Simulation summary

## NiPdSi₄ (No. 166)
PET-OMat-S (machine-learned potential) results
remark: doubtful: it relaxed to a cell whose proportions differ from the given one's by over 8%
K0: 132 GPa

## BaSrHf2O6 (P4/mmm)
PBE results
K0: 161 GPa

## cubic perovskite MnRbF₃
SevenNet-0 (machine-learned potential) results
K0: 52 GPa
experimental value: bulk modulus = 67.5 GPa (perovskite, 300 K, adiabatic, ultrasonic pulse)

## SrH2 (Pnma), on the lattice of BaH2
r²SCAN results
K0: 12 GPa
experimental value: SrH2 (P63/mmc): bulk modulus = 42.4 GPa (extrapolated to zero pressure from above about 7 GPa, at room temperature, by x-ray diffraction under compression, on a powder)

## ordered PtGa₁.₇₅Al₀.₂₅ (No. 38)
PET-OMat-S (machine-learned potential) results
K0: 97 GPa

## CdZn9 (Amm2)
SevenNet-0 (machine-learned potential) results
remark: doubtful: it relaxed to a cell whose proportions differ from the given one's by over 8%
K0: 57 GPa

## Nb₄Ta₃N₇ (No. 107)
PET-OMat-S (machine-learned potential) results
K0: 297 GPa

## In₃BAs₃Bi (No. 38)
PBEsol results
K0: 55 GPa

## Al₂TiLa₃O₉ (No. 65)
SevenNet-0 (machine-learned potential) results
K0: 175 GPa

## TiCrN₂ (No. 123), in the unit cell of CrZrN₂
PET-OMat-S (machine-learned potential) results
K0: 130 GPa

## ordered ZnS₀.₅Se₀.₅ (No. 156)
Stillinger-Weber (force field) results
K0: 84 GPa

## ordered Zn₀.₅Hg₀.₅Se₀.₅Te₀.₅ (No. 156), in the unit cell of CdHgSeTe
PBE results
K0: 24 GPa

## Al₂RhIr (No. 123)
PBEsol results
K0: 231 GPa

## CoRu3Si8 (Cmmm)
MACE-MPA-0 (machine-learned potential) results
remark: doubtful: it relaxed to a cell whose proportions differ from the given one's by over 8%
K0: 158 GPa

## RuMoSi (No. 189)
PET-OMat-S (machine-learned potential) results
K0: 241 GPa

## GaSb-I
PBEsol results
K0: 51 GPa
experimental value: bulk modulus = 57 GPa

## W2NbCN2 (Pm)
MACE-MPA-0 (machine-learned potential) results
K0: 294 GPa

## BeCd₃S₂Se₂ (No. 35)
MACE-MPA-0+D3(BJ) (machine-learned potential) results
K0: 59 GPa

## WHfGe₂Si₂ (No. 5)
PET-OMat-S (machine-learned potential) results
K0: 155 GPa

## NbSiC₂ (No. 156)
PET-MAD-S 1.6 (machine-learned potential) results
K0: 198 GPa

## NiPd₂HfSi₄ (No. 6)
PET-OMat-S (machine-learned potential) results
K0: 135 GPa

## Zr₄Hf₂CN₅ (No. 156)
SevenNet-0 (machine-learned potential) results
K0: 258 GPa

## ordered Sc₀.₆In₀.₄N (No. 12)
PET-OMat-S+D3(BJ) (machine-learned potential) results
K0: 186 GPa

## TiSiO₄ (No. 186)
SevenNet-l3i5 (machine-learned potential) results
K0: 105 GPa